compound  space group  theory  result  experiment
Ba3LuSb2O9  I4/mmm  r2SCAN  average volume per atom 15 Å^3/atom  -
CuCrS2  R3m  HSE06  calculated band-gap energy 1.5 eV  CuCrS2 (R3m): band gap 0.83 eV (nanostructure, UV-vis-NIR absorption)